With GGA-PBEsol, we obtain for the (100) surface of K3OBr in P4/mbm (10.9 Å film) an E_vac − E_CBM of 0.96 eV.
With SCAN+rVV10, we obtain for the intermetallic Ni3Fe (0001) surface in P6_3/mmc, no. 194 (film 4.0 angstroms in thickness) (remark: doubtful) a net magnetic moment μ of 1.38 Bohr magnetons per atom.
Calculations on intermetallic Pt8Ga in I4/mmm, no. 139 with r²SCAN yield a ΔHf of -0.20 eV/atom.
With DFT-LDA, we obtain for a neutral Mo vacancy (next to 3 Se and 3 Te) in a sheet of Mo2Se4Te2Zr (27 atoms/cell) (remark: doubtful) a work function φ of 5.07 eV.
Calculations on the orthorhombic AgGaS2 (010) surface (film 7.9 angstroms in thickness) with GGA-PBEsol yield an E_vac − E_CBM of 4.18 eV.
With r²SCAN, we obtain for intermetallic Ti2IrCo in R-3m, no. 166 an electronic DOS in a window of about ±0.4 eV centered on the Fermi energy of 0.518 states/eV per atom and a largest local magnetic moment (spin contribution) of 1.638 μB.
Calculations on ZrFe4Ge2 in P42/mnm with GGA-PBEsol yield a crystal density of 8.434 g/cc, an average nearest-neighbor distance of 2.384 Å, a lattice parameter a of 6.941 Å, a c lattice constant of 3.759 Å and an average distance from Ge to its 6 nearest neighbors of 2.365 Å.
Calculations on Cd5SeTe4 in Imm2, no. 44 with HISS yield a calculated bandgap energy of 1.69 eV. Experiment gives Cd5SeTe4 (alloy, F-43m) a band gap of 1.43 eV (photoluminescence).
With rVV10, we obtain for a sheet of TiSTe in R-3m (3 layers) an electronic DOS in a window of about ±0.2 eV centered on the Fermi energy of 0.534 states/eV per atom.
Calculations on Al2AsSb in R-3m with LAK yield an electronic DOS in a window of about ±0.4 eV centered on the Fermi energy of 0.329 states/eV per atom.
With GGA-PBEsol, we obtain for the (0001) face of potassium calcium bromide (KCaBr3) in R-3, no. 148 (film 14.3 angstroms in thickness) an E_vac − E_CBM of 3.08 eV.
Calculations on Br substituting for O (site 4 of 4) in C2HO2 in P21/m (1 in 16) with MACE-MPA-0+D3(BJ) (machine-learned potential) (remark: doubtful: it relaxed to a cell whose proportions differ from the given one's by over 8%) yield a substitution energy E_sub of 3.11 eV.
Calculations on the (10-11) face of lithium tin arsenide (LiSnAs) in R-3m, no. 166 (film 10.8 angstroms in thickness) with GAM yield an IP of 3.73 eV.
With optB86b-vdW, we obtain for Cu on the Co site (site 7 of 7) in intermetallic IrRh6Co7 in P3m1, no. 156 (with 14.3% copper) an electronic DOS in a window of about ±0.4 eV centered on the Fermi energy of 1.311 states/eV per atom, a near-EF spin polarization of -9.77 %, a total spin moment ms of the cell of 11.53 μB and a largest local magnetic moment (spin contribution) of 1.758 μB.
Calculations on intermetallic CoAg7 in Fmmm, no. 69 with PBEsol+DMFT yield a highest long-lived on-site d-electron moment in the paramagnetic (PM) phase of 1.852 μB and a maximum equal-time d-shell moment of 1.943 μB.
Calculations on the (100) face of cesium platinum oxide (Cs4PtO4) in I4/m, no. 87 (film 8.5 angstroms in thickness) with TM yield an IP of 1.83 eV.
With GGA-PBEsol, we obtain for intermetallic HfIrCoAl in F-43m, no. 216 a net magnetic moment μ of 0.25 Bohr magnetons per atom.
Calculations on Cs on the Ba site (7-fold site) in barium vanadium oxide (Ba3VO6) in Cmc2_1, no. 36 (with 16.7% cesium) with r2SCAN+D3(BJ) yield a largest local magnetic moment (spin contribution) of 0.711 μB.
With PET-OMAD-S (machine-learned potential), we obtain for the AsGaIn4P4 (100) surface in Imm2, no. 44 (film 6.2 angstroms in thickness) a specific surface energy of 0.71 J/m².
Calculations on the intermetallic Fe5Sn (010) surface in C2/m, no. 12 (film 8.2 angstroms in thickness) with HSE yield a calculated bandgap energy of 0.00 eV.
Calculations on a neutral O vacancy (site 2 of 4) in Mn2CuAs2O8 in P-1 (26-atom cell) with r²SCAN (remark: doubtful: the moment doesn't fit the electron count, so bands are partly filled on this k-mesh) yield a total spin moment ms of the cell of 21.06 μB and a largest local magnetic moment (spin contribution) of 4.302 μB.
Calculations on manganese chromium selenide (Mn4CrSe8) in R-3m, no. 166 with MGGAC yield an electronic DOS in a window of about ±0.4 eV centered on the Fermi energy of 0.293 states/eV per atom, a near-EF spin polarization of 99.12 % and a largest local magnetic moment (spin contribution) of 4.351 μB.
With HSE, we obtain for Cu substituting for Ta in TaS2 in R-3m (1 in 8) (remark: doubtful: it includes the strain energy of another functional's geometry) a substitution energy E_sub of 3.44 eV.
Calculations on the (100) surface of BaFeSi3 in I4mm (12.7 Å film) with GGA-PBEsol (remark: doubtful) yield an electronic DOS in a window of about ±0.2 eV centered on the Fermi energy of 0.734 states/eV per atom, a near-EF spin polarization of -12.01 % and a largest local magnetic moment (spin contribution) of 2.066 μB.